According to optB88-vdW, SiO2 in P21/c has an atomic volume of 13.5 Å^3/atom. In experiments on SiO2 (P3121), the volume is 12.62 Å³/atom (diffraction).
At the HISS level, chalcopyrite lithium selenogallate shows an atomic volume of 23.0 Å^3/atom. In the lab, LiGaSe2 (Pna21) shows a volume of 22.98 Å³/atom (diffraction).